{"compound": "pyrochlore La2Hf2O7", "space_group": "Fd-3m", "method": "hybrid DFT (HSE06)", "remark": "doubtful: it includes the strain energy of another functional's geometry", "formation energy [eV per atom]": -3.69}
{"compound": "CsNa2ScP2O8", "space_group": "P-3m1, No. 164", "method": "DFT (r2SCAN)", "formation energy [eV per atom]": -2.72}
{"compound": "wurtzite gallium(III) nitride", "system": "-2.4% strain applied along the [1-100] axis", "method": "DFT-PBEsol", "volume [Å³ per atom]": 11.2, "experimental value": "unstrained GaN (P63mc): volume = 11.52 Å³/atom (diffraction)"}
{"compound": "Pb3GeSe4", "space_group": "P4/mmm, No. 123", "system": "in the unit cell of Pb3SnSe4", "method": "DFT-PBEsol", "lowest optical phonon at the zone centre (negative if imaginary) [cm⁻¹]": -115.1}
{"compound": "wurtzite indium(III) antimonide", "method": "DFT (r2SCAN)", "lattice constant a [Å]": 4.623, "lattice constant c [Å]": 7.610, "density [g/cm³]": 5.578, "mean distance to the nearest neighbour [Å]": 2.836, "shortest distance from In to its first shell of neighbours [Å]": 2.836, "longest distance from In to its first shell of neighbours [Å]": 2.846, "experimental value": "InSb (P63mc): a = 4.571, c = 7.522 Å (nanostructure, X-ray diffraction); InSb (cubic, F-43m): density = 5.775 g/cm³ (300 K)"}
{"compound": "Al3InSnO8 (aluminum indium tin oxide)", "space_group": "Cm, No. 8", "method": "r2SCAN0", "theoretical band gap [eV]": 5.89}
{"compound": "SrZrP2O8", "space_group": "P-3, No. 147", "method": "DFT-PBEsol", "density [g/cm³]": 3.655, "mean distance to the nearest neighbour [Å]": 1.677, "lattice constant a [Å]": 5.245, "lattice constant c [Å]": 7.034, "mean distance from the Zr site to its 6 nearest neighbours [Å]": 2.058}
{"compound": "Cd3SbCl3", "space_group": "Pm, No. 6", "method": "hybrid DFT (HSE06)", "highest zone-centre vibration of the computed cell [cm⁻¹]": 233.2}
{"compound": "ThCr2Si2-type SrCo2Si2", "space_group": "I4/mmm, No. 139", "method": "rSCAN", "remark": "doubtful: it includes the strain energy of another functional's geometry", "formation energy [eV per atom]": -0.45}
{"compound": "intermetallic TiNi2", "space_group": "Fd-3m, No. 227", "system": "+0.8% strain applied along the [001] axis", "method": "WC", "theoretical band gap [eV]": 0.00}
{"compound": "Bi3SbO8", "space_group": "P-1", "method": "DFT-PBEsol", "electron effective mass [electron masses]": 0.86}
{"compound": "Ag2Au2SnPbO4", "space_group": "C2, No. 5", "system": "(001) biaxial strain, ε = -0.5%", "method": "DFT-PBEsol", "volume [Å³ per atom]": 16.6}